Simulation summary

LaHf2Cd3In6 (C2/m) was studied in r2SCAN, where its average Cd-site bond length (12 nearest neighbors) equals 3.192 angstrom. When Ga2O3 (C2/m) at ambient pressure is measured, the volume is 10.44 Å³/atom (273 K, diffraction). δ-gallium(III) oxide (pressure: 4.5 GPa) was studied in GFN1-xTB (tight binding), where its cell volume per atom equals 10.5 Å³ per atom. ordered BeCdSe0.5Te1.5 (Amm2) was studied in PET-MAD-S 1.6 (machine-learned potential), where its Voigt–Reuss–Hill shear modulus equals 22.98 GPa, its polycrystalline Young's modulus (Hill) equals 59.74 GPa, its VRH Poisson's ratio equals 0.300, its v_L (polycrystal) equals 3.844 km/s, its S-wave velocity of the polycrystalline material equals 2.056 km/s and its θ_D from elastic constants equals 228.2 K. Within HSE06, CaHOF (R3m) (remark: without LO-TO splitting) is found to have a highest Γ-point phonon frequency of 3731 1/cm. Within PET-OMat-S+D3(BJ) (machine-learned potential), Ca3SSe2 (P-3m1) is found to have a Voigt–Reuss–Hill shear modulus of 37.29 GPa, a polycrystalline Young's modulus (Hill) of 91.06 GPa, an elastic stiffness c11 of 101.1 GPa, an elastic stiffness c12 of 27.05 GPa, an elastic stiffness c13 of 35.11 GPa and an elastic stiffness c33 of 92.76 GPa. Within HSE06, HfAuCuZn (F-43m) is found to have a cell volume per atom of 16.3 Å³ per atom. Within PBEsol, Cs2TeN2 (R-3m) is found to have a θ_D from elastic constants of 130.5 K. Ti3W3Ge2Si (P-62m) was studied in TPSS, where its cell volume per atom equals 15.3 Å³ per atom. CsKTe (R-3m) was studied in LDA (remark: without LO-TO splitting), where its highest Γ-point phonon frequency equals 122 1/cm. B7N4P3 (I-4m2) was studied in r2SCAN+rVV10, where its E_form equals -0.58 eV per atom. Ni5SiAs (P4/mmm) was studied in SevenNet-l3i5 (machine-learned potential), where its bulk modulus equals 172 GPa. In experiments on Nb2N (P-31m), a = 5.267, c = 4.988 Å (β). In experiments on Nb2N (phase not stated), the density is 8.31 g/cm³ (X-ray). beta-diniobium nitride was studied in PBEsol, where its crystallographic density D_x equals 8.384 g/cm³, its mean nearest-neighbour (NN) spacing equals 2.146 angstrom, its cell parameter a equals 5.263 angstrom, its lattice constant c equals 4.950 angstrom and its average Nb-site bond length (3 nearest neighbors) equals 2.148 angstrom. CuCdInS3 (Cm) was studied in SOGGA, where its cell volume per atom equals 21.8 Å³ per atom. Within PBEsol, AuIn2Ag2Sb (R-3m) is found to have an electronic density of states near the Fermi level (within about 0.2 eV) of 0.349 states/eV per atom, a direction-averaged Drude plasma frequency of 6.034 eV, an in-plane Drude plasma frequency of 6.078 eV, a c-axis Drude plasma frequency of 5.944 eV, a product of resistivity and electron mean free path, averaged over directions of 13.58 10⁻¹⁶ Ω m² and a resistivity–mean free path product in the basal plane of 13.24 10⁻¹⁶ Ω m². Within r2SCANh, Be3Zn2SeTe4 (R3m) (-1.5% uniaxial strain along [11-20]) is found to have a computed direct band gap of 2.200 eV. Within HSE06, ordered LaHf0.5Zr0.5Ge (C2/m) is found to have a computed E_gap of 0.00 eV. Within PET-OMat-S (machine-learned potential), CsYSe2 (P-3m1) is found to have a bulk modulus of 33 GPa. dipotassium tellurate (I4/mmm) was studied in r2SCAN, where its CBM effective mass equals 0.65 mₑ. Within HSE06+D3(BJ), YHgNS (R-3m) is found to have a computed direct band gap of 0.777 eV and a harmonic mean of the directional hole effective masses of 0.360 mₑ. HfPtSi (Imm2) was studied in r2SCAN, where its computed E_gap equals 0.00 eV. Within MACE-MPA-0 (machine-learned potential), tetragonal barium plumbate (I4/mcm) (biaxial ε_∥ = -2%, (100) plane) is found to have a strain energy per atom of 7.868 meV atom⁻¹ and an average of the two in-plane principal stresses (tension taken as positive) of -3.975 GPa. Within HISS, Co2SbAsS2 (P21) is found to have a cell volume per atom of 15.3 Å³ per atom. ZrOHI (R-3m) (pressure: 2 GPa) was studied in r2SCAN+D3(BJ) (remark: without LO-TO splitting), where its highest Γ-point phonon frequency equals 1282 1/cm. ordered MoS0.5SeTe0.5 (Pm) was studied in HSE06+D3, where its computed E_gap equals 1.33 eV.